Calculated properties

1. C6H8O4 (P1), at 2 GPa: DD-r2SCANH calculated minimum direct band gap 6.961 eV
2. Cd3HgSTe3 (R3m, No. 160): HSE06 calculated minimum direct band gap 0.614 eV
3. C32H34N2O2Te2 (P-1): PBEsol calculated minimum direct band gap 0.733 eV
4. Ge2S3H2 (R-3, No. 148), biaxial ε∥ = -1.5%, (0001) plane: r2SCAN+D3(BJ) calculated minimum direct band gap 2.791 eV
5. C10H6N2O4 (P-1), at 3 GPa: rVV10 calculated minimum direct band gap 1.748 eV
6. La4Ti3O12 (R-3), +1.6% biaxial strain in the (0001) plane: evGW@r2SCAN calculated minimum direct band gap 5.479 eV [experimental value: unstrained La4Ti3O12 (R-3): band gap 3.95 eV (powder, diffuse reflectance onset)]
7. Ag2CaBaAs2 (P-3m1, No. 164), uniaxial strain ∥ [11-20]: +1.5%, transverse dimensions constant: LDA (remark: doubtful: the gap is so narrow that the bands may be crossed or inverted) calculated minimum direct band gap 0.049 eV
8. Sr2TeCl2 (P-3m1, No. 164): DD-r2SCANH calculated minimum direct band gap 5.034 eV
9. Cd2Mg2Cs4Sb3As (Fmm2, No. 42): mBJ calculated minimum direct band gap 0.995 eV
10. ZnGeO3 (P21/m): rSCAN calculated minimum direct band gap 2.300 eV
11. ZnAg2SiS4 (I-4, No. 82): r2SCANh calculated minimum direct band gap 2.924 eV [experimental value: ZnAg2SiS4 (Pc): optical gap 3.28 eV]
12. Zn4PbTe5 (I-4m2, No. 119): PBE0 calculated minimum direct band gap 2.496 eV
13. Bi2Sr2O7 (C2/m, No. 12): evGW0@r2SCAN calculated minimum direct band gap 3.400 eV
14. BaGe4O9 (barium tetragermanate) (P321, No. 150), biaxial ε∥ = -1.6%, (11-20) plane: r2SCAN+rVV10 calculated minimum direct band gap 4.085 eV
15. cubic perovskite barium metasilicate: WC calculated minimum direct band gap 1.652 eV
16. C6H4F8N2O6 (P-1, No. 2), +1.6% biaxial (100) strain at constant perpendicular cell length: evGW@r2SCAN calculated minimum direct band gap 10.60 eV